First-principles data

cubic AgSnSb in F-43m, #216, +2.25% uniaxial strain along [001], other dimensions held
functional: r2SCAN
lowest optical phonon at the zone centre (negative if imaginary): 11.10 cm⁻¹

orthorhombic PtGe, -3% biaxial strain in the (001) plane
functional: r2SCAN
volume: 16 Å³/atom
measured: unstrained PtGe (Pnma): volume = 16.08 Å³/atom (diffraction)

3R-ScCuO2
functional: r2SCAN
remark: without LO-TO splitting
top optical phonon: 700 cm-1

orthorhombic InAl3P2Sb2 in Cmm2, #35
functional: PBEsol
hole mass (harmonic mean over directions): 0.324 m_e
shear modulus (Hill average): 32.36 GPa
Young's modulus (Hill average): 83.09 GPa
Poisson's ratio (Hill average): 0.284
Vickers hardness (empirical estimate): 4.887 GPa
longitudinal speed of sound in a polycrystal: 5.137 km/s

orthorhombic CaPd2AsP3 in Imm2, #44, +2.4% biaxial strain in the (001) plane
functional: BEEF-vdW
energy relative to the unstrained cell: 11.33 meV/atom
mean in-plane stress, positive in tension: 3.512 GPa

dolomite-type SrMgC2O6
functional: r2SCAN
energy of formation: -2.4 eV/atom

tetragonal Ti3GaN in P4/mbm, #127
functional: r2SCAN
elastic constant C33: 229.0 GPa
elastic constant C44: 44.39 GPa
Poisson's ratio (Hill average): 0.335
longitudinal speed of sound in a polycrystal: 6.885 km/s
transverse speed of sound in a polycrystal: 3.433 km/s
elastic Debye temperature: 479.7 K

trigonal Ti2TaS5Se in P3m1, #156, at 3 GPa
functional: r2SCAN+D3(BJ)
density of states within about 0.2 eV of the Fermi level: 0.304 states/eV per atom

tetragonal NaCd2InS4 in I-42m, #121
functional: LDA
energy of formation: -0.8 eV/atom

orthorhombic ZrIrPtNi in Pmmm, #47
functional: r2SCAN
volume: 15 Å³/atom

orthorhombic Bi2S2Se in Immm, #71
functional: PBEsol
remark: without LO-TO splitting
top optical phonon: 213 cm-1

tetragonal CuAlSnSe4 in I-4, #82
functional: AM05
energy of formation: -0.4 eV/atom